Simulation summary

Calculations on chalcopyrite copper aluminum disulfide with DFT-PBEsol yield a calculated lowest direct bandgap of 1.530 eV. As measured, CuAlS2 (I-42d) has a band gap of 3.5 eV (optical absorption and thermoreflectance).
Calculations on ordered W0.75Mo0.25Se2 (Pmm2) (+2.4% uniaxial strain parallel to [010]) with r²SCAN+rVV10 yield a calculated lowest direct bandgap of 1.221 eV.
With revPBE, we obtain for RbCaI3 (Pnma) a calculated lowest direct bandgap of 3.658 eV.
With HSE06@PBE, we obtain for GaAl5P5N (Cm) a calculated lowest direct bandgap of 1.605 eV.
With GW (G0W0@PBE), we obtain for anatase HfO2 (I41/amd) (-3% biaxial strain in the (001) plane) a calculated lowest direct bandgap of 6.790 eV. Experimentally, unstrained HfO2 (phase not stated) has a smallest direct gap of 5.9 eV.
Calculations on Ge3Si3N8 (R3) (-1.6% biaxial strain in the (0001) plane) with DFT-PBEsol yield a calculated lowest direct bandgap of 3.421 eV.
With hybrid DFT (HSE06), we obtain for Ga5AlN6 (P3m1) a calculated lowest direct bandgap of 3.496 eV.
With GW (G0W0@PBEsol), we obtain for BaCdPF (P4/nmm) a calculated lowest direct bandgap of 1.863 eV.